First-principles data

ordered Mg₀.₅Cd₀.₅Te in R3m, neutral tellurium vacancy (next to 3 Cd and 1 Mg), 28-atom cell
functional: PW91
calculated widest gap in the density of states around E_F: 1.505 eV
calculated electronic gap between occupied and empty levels: 1.505 eV

Mg₃SeTe₂ in Imm2, zinc-on-magnesium substitution (next to 1 Se and 3 Te), 1 in 15
functional: r2SCAN
calculated widest gap in the density of states around E_F: 2.726 eV
calculated electronic gap between occupied and empty levels: 2.726 eV

ilmenite NaSbO₃ in R3̄, neutral sodium vacancy, 40-atom cell
functional: HSE06
calculated widest gap in the density of states around E_F: 4.051 eV
calculated electronic gap between occupied and empty levels: 0.000 eV
total spin magnetic moment of the cell: 1 Bohr magnetons
maximum spin magnetic moment on a single atom: 0.152 Bohr magnetons
measured: undoped NaSbO3 (ilmenite, R-3): band gap = 3.6 eV

Sn2Ge3Si3 in P3m1
functional: r2SCANh
calculated widest gap in the density of states around E_F: 0.230 eV
calculated electronic gap between occupied and empty levels: 0.230 eV

Ge₂SiN₄ in Cc
functional: mBJ
calculated widest gap in the density of states around E_F: 3.936 eV
calculated electronic gap between occupied and empty levels: 3.936 eV

ordered WSSe₀.₅Te₀.₅ in P3m1, neutral selenium on the tellurium site, 24-atom cell
functional: HSE06@PBE
calculated widest gap in the density of states around E_F: 1.054 eV
calculated electronic gap between occupied and empty levels: 1.054 eV

YSi₂TaO₈ in I4̄m2
functional: HSE06@PBE
calculated widest gap in the density of states around E_F: 5.318 eV
calculated electronic gap between occupied and empty levels: 5.318 eV

Al₃BN₄ in P4̄2m, beryllium-on-aluminum substitution (site 2 of 2), under +2.4% of biaxial strain in the (001) plane, 1 in 12
functional: HSEsol
calculated widest gap in the density of states around E_F: 3.760 eV
calculated electronic gap between occupied and empty levels: 0.000 eV

Li₆Cl₅Br in P2/m, neutral chlorine vacancy (site 2 of 3), 24-atom cell
functional: HSE06@PBE
calculated widest gap in the density of states around E_F: 3.249 eV
calculated electronic gap between occupied and empty levels: 0.818 eV
total spin magnetic moment of the cell: 1 Bohr magnetons
maximum spin magnetic moment on a single atom: 0.016 Bohr magnetons

WMoSe4 in P-6m2
functional: PBE+D3(BJ)
calculated widest gap in the density of states around E_F: 0.787 eV
calculated electronic gap between occupied and empty levels: 0.787 eV
measured: Mo0.5W0.5Se2 (monolayer, P63/mmc): optical gap = 1.63 eV (monolayer, 12 K, photoluminescence)

CdCl2-type CdBr₂ in R3̄m
functional: HSE06
calculated widest gap in the density of states around E_F: 4.003 eV
calculated electronic gap between occupied and empty levels: 4.003 eV
measured: band gap = 4.5 eV

cubic BaSnO₃ in Pm3̄m
functional: rSCAN
calculated widest gap in the density of states around E_F: 0.886 eV
calculated electronic gap between occupied and empty levels: 0.886 eV
measured: band gap = 3.0 eV (perovskite, approximate)

ordered Hf₀.₅Zr₀.₅SSe in P3̄m1, tellurium-on-sulfur substitution, 1 in 8
functional: HSE06
calculated widest gap in the density of states around E_F: 0.760 eV
calculated electronic gap between occupied and empty levels: 0.760 eV

ordered W₀.₇₅Mo₀.₂₅S₀.₇₅Se₁.₂₅ in P3m1
functional: HSE06@PBE
calculated widest gap in the density of states around E_F: 0.959 eV
calculated electronic gap between occupied and empty levels: 0.959 eV

CuGaI₄ in I4̄
functional: HSE06
calculated widest gap in the density of states around E_F: 2.924 eV
calculated electronic gap between occupied and empty levels: 2.924 eV

ordered Hf₀.₇₅Zr₀.₂₅O₂ in Amm2, neutral oxygen vacancy (site 1 of 6), 24-atom cell
functional: PBE
calculated widest gap in the density of states around E_F: 2.697 eV
calculated electronic gap between occupied and empty levels: 1.151 eV

CdZn3S4 in P3m1, Br substituting for S (site 3 of 4), 1 in 16
functional: PBE
calculated widest gap in the density of states around E_F: 1.462 eV
calculated electronic gap between occupied and empty levels: 0.000 eV
measured: Cd0.25Zn0.75S (alloy, P63mc): band gap = 3.2 eV (film, optical absorption)

ordered AlSe₀.₇₅S₀.₂₅ in P3m1, neutral selenium vacancy (site 1 of 3), 32-atom cell
functional: HSE06+D3(BJ)
calculated widest gap in the density of states around E_F: 1.299 eV
calculated electronic gap between occupied and empty levels: 1.299 eV

ordered Hf₀.₂₅Zr₀.₇₅O₂ in Amm2
functional: LAK
calculated widest gap in the density of states around E_F: 4.825 eV
calculated electronic gap between occupied and empty levels: 4.825 eV

2H-SiC, indium-on-silicon substitution, 1 in 18
functional: r2SCAN
remark: doubtful: the moment doesn't fit the electron count, so bands are partly filled on this k-mesh
calculated widest gap in the density of states around E_F: 2.441 eV
calculated electronic gap between occupied and empty levels: 0.000 eV
measured: undoped SiC (2H, P63mc): band gap = 3.33 eV

β-Si₃N₄
functional: HSE06@PBE
calculated widest gap in the density of states around E_F: 5.728 eV
calculated electronic gap between occupied and empty levels: 5.728 eV
measured: Si3N4 (amorphous): band gap = 5.0 eV (approximate value)

α-AlF3 in R-3c, Ga substituting for Al, 1 in 8
functional: LDA+U
calculated widest gap in the density of states around E_F: 6.767 eV
calculated electronic gap between occupied and empty levels: 6.767 eV
measured: undoped AlF3 (R-3c): band gap = 11.0 eV (approximate value)

ordered InAs₀.₅P₀.₅ in P3m1
functional: r2SCAN
calculated widest gap in the density of states around E_F: 0.531 eV
calculated electronic gap between occupied and empty levels: 0.531 eV

HfSiO₄ in Cmmm
functional: PBE0@PBE
calculated widest gap in the density of states around E_F: 4.500 eV
calculated electronic gap between occupied and empty levels: 4.500 eV
measured: HfSiO4 (amorphous): band gap = 6.0 eV

WMoSeTe3 in P3m1, I substituting for Te (site 1 of 3), 1 in 12
functional: LDA
calculated widest gap in the density of states around E_F: 0.380 eV
calculated electronic gap between occupied and empty levels: 0.000 eV

MgCd₃Zn₂S₆ in P3m1, neutral magnesium on the sulfur site (site 4 of 6), 36-atom cell
functional: HSE06@PBE
calculated widest gap in the density of states around E_F: 0.847 eV
calculated electronic gap between occupied and empty levels: 0.361 eV

ZrSnS₃Se in P3m1, neutral selenium vacancy, 24-atom cell
functional: B3LYP
remark: doubtful: the moment doesn't fit the electron count, so bands are partly filled on this k-mesh
calculated widest gap in the density of states around E_F: 0.728 eV
calculated electronic gap between occupied and empty levels: 0.000 eV
total spin magnetic moment of the cell: 1.5 Bohr magnetons
maximum spin magnetic moment on a single atom: 0.187 Bohr magnetons

InGaZnO₄ in R3m, neutral zinc vacancy, 28-atom cell
functional: PBEsol
calculated widest gap in the density of states around E_F: 1.417 eV
calculated electronic gap between occupied and empty levels: 0.000 eV
measured: undoped InGaZnO4 (phase not stated): band gap = 3.4 eV

tetragonal Ru₂Si₃, cobalt-on-ruthenium substitution (6-fold site), 12.5% Co
functional: PBEsol
calculated widest gap in the density of states around E_F: 0.552 eV
calculated electronic gap between occupied and empty levels: 0.000 eV
measured: undoped Ru2Si3 (high-temperature, P-4c2): band gap = 0.44 eV (thermal gap)

normal spinel MgGa₂O₄, bismuth-on-magnesium substitution, 1 in 4
functional: LDA
calculated widest gap in the density of states around E_F: 2.155 eV
calculated electronic gap between occupied and empty levels: 0.000 eV

S in P3₁21, substitutional antimony impurity, 1 in 27
functional: AM05
calculated widest gap in the density of states around E_F: 0.912 eV
calculated electronic gap between occupied and empty levels: 0.639 eV
measured: undoped S (native sulfur, Fddd): band gap = 2.6 eV (approximate)

ordered Si₀.₅Ge₁.₅N₂O in P1, neutral silicon on the germanium site (site 1 of 3), 30-atom cell
functional: HSE06@PBE
calculated widest gap in the density of states around E_F: 4.700 eV
calculated electronic gap between occupied and empty levels: 4.700 eV